Simulation summary

When W0.5Mo0.5SSe (alloy, P63/mmc) is measured, the optical gap is 1.74 eV (nanostructure, UV-Vis absorbance). r2SCAN gives ordered W0.5Mo0.5SSe (P-3m1) a theoretical band gap Eg of 0.5 eV.